DFT results

| Crystal | Symmetry | Case | Functional | Remark | Result | measured |
|---|---|---|---|---|---|---|
| GaN | P63/mmc | at 1.5 GPa | LDA | - | atomic volume 14.0 Å3/atom | GaN (P63mc) at ambient pressure: volume 11.52 Å³/atom (diffraction) |
| La2NiO4 | Fmmm, orthorhombic | +6.75% shear strain between [001] and [110] | r²SCAN | - | magnetic moment 0.00 μ_B/atom | - |
| ordered Ba0.5Sr0.5Hf0.5Ti0.5O3 | Pmmm, orthorhombic | +2% biaxial strain in the (100) plane | HSE03 | - | theoretical minimum vertical band gap 3.717 eV | - |
| GaAlN2 | P3m1 | +1% biaxial strain in the (0001) plane, other dimensions held | r²SCAN | - | theoretical electronic band gap 3.05 eV | - |
| 3C-SiC | F-43m | - | GW (G₀W₀@PBE) | - | theoretical electronic band gap 2.23 eV | band gap 2.2 eV (β (cubic, diamond-type)) |
| Bi2SSeTe | - | ultrathin sheet | HSE06@PBE | doubtful | ionization potential (IP) 6.63 eV | - |
| Zr5CN4 | R-3m, rhombohedral | at 6 GPa | r²SCAN | - | DOS within ~0.2 eV of EF 0.306 states/eV per atom | - |
| RuCoPd2Si8 | P4mm | -1.5% biaxial strain in the (001) plane | PET-OMat-S (machine-learned potential) | - | atomic volume 15.0 Å3/atom | - |